{"compound": "WMoN2", "space_group": "P-3m1", "system": "+1% biaxial strain in the (11-20) plane", "method": "PET-OMAD-S (machine-learned potential)", "E_strained − E_unstrained [meV/atom]": 4.087, "average in-plane normal stress (+ tensile, − compressive) [GPa]": 6.563}
{"compound": "ScVPSb", "space_group": "P63mc", "system": "at 20 GPa", "method": "GGA-PBE", "remark": "doubtful", "N(E) within ~0.2 eV of EF [states/eV per atom]": 0.239}
{"compound": "SbAlPAs", "space_group": "Pmm2", "method": "GGA-PBEsol", "remark": "without LO-TO splitting", "ω_max(Γ) [1/cm]": 313}
{"compound": "FeSbI", "space_group": "Pmn21", "method": "GGA-PBE", "electron effective mass [m0]": 1.44}
{"compound": "orthorhombic tin monoselenide", "space_group": "Pnma", "system": "+0.75% uniaxial strain along [010]", "method": "rev-vdW-DF2", "a [angstrom]": 11.73, "b lattice parameter [angstrom]": 4.237, "unit cell dimension c [angstrom]": 4.415, "ρ [g/cc]": 5.983, "mean distance to the closest neighbouring atom [angstrom]": 2.772, "shortest bond length from Se to its first coordination sphere [angstrom]": 2.772, "lab value": "SnSe (Pnma): a = 11.497, b = 4.151, c = 4.452 Å (powder XRD, on the paper's own axes); unstrained SnSe (orthorhombic, Pnma): density = 6.19 g/cm³"}
{"compound": "NbP", "space_group": "P-6m2", "system": "at 2.5 GPa", "method": "WC", "calculated band gap [eV]": 0.00, "lab value": "NbP (I41md) at ambient pressure: band gap = 0 eV (a metal, no gap)"}
{"compound": "lutetium tantalate", "space_group": "P-4m2", "method": "HSE06@PBE", "calculated band gap [eV]": 4.60}
{"compound": "InGaAl2O6", "space_group": "R3", "method": "GGA-PBEsol", "remark": "doubtful: it includes the strain energy of another functional's geometry", "formation energy per atom [eV per atom]": -2.40}
{"compound": "aluminium tantalate", "space_group": "P-4m2", "method": "GGA-PBE", "lowest ω_opt(Γ) (< 0 if imaginary) [1/cm]": 64.41}
{"compound": "MgZnSi2N4", "space_group": "Pc", "system": "+2.4% uniaxial strain along [010], other dimensions held", "method": "PET-OMat-S (machine-learned potential)", "E_strained − E_unstrained [meV/atom]": 6.171, "tension-positive uniaxial stress [GPa]": 7.664}
{"compound": "2H-zinc sulphide", "method": "GGA-PBE", "bulk modulus B [GPa]": 70, "lab value": "bulk modulus = 80 GPa (energy-dispersive x-ray diffraction in a diamond anvil cell)"}
{"compound": "sulphur", "space_group": "P3221", "system": "at 3 GPa", "method": "PBE+D3(BJ)", "ΔV/V0 [%]": -16.20}
{"compound": "TiTaSi2", "space_group": "R-3m", "system": "-1% biaxial strain in the (0001) plane", "method": "GGA-PBE", "N(E) within ~0.2 eV of EF [states/eV per atom]": 0.610, "avg. Fermi velocity vF [10⁵ m/s]": 4.000, "E_strained − E_unstrained [meV/atom]": 1.233, "average in-plane normal stress (+ tensile, − compressive) [GPa]": -1.134}
{"compound": "NiBrI", "system": "sheet, on the lattice of NiClI", "method": "PBE+U", "largest on-site spin moment [Bohr magnetons]": 1.703}
{"compound": "Ga2AlP2N", "space_group": "P3m1", "method": "GGA-PBE", "remark": "doubtful", "elastic stiffness constant C44 [GPa]": 48.96, "Poisson's ratio νH in the Hill approximation": 0.292, "empirical-model Hv [GPa]": 6.951, "isotropic aggregate VP [km/s]": 6.361, "transverse sound velocity vt of the polycrystalline aggregate [km/s]": 3.445, "Debye temperature (elastic) [K]": 442.6}
{"compound": "InNbO2S2", "space_group": "P21", "method": "GGA-PBEsol", "static dielectric constant κ": 22.6}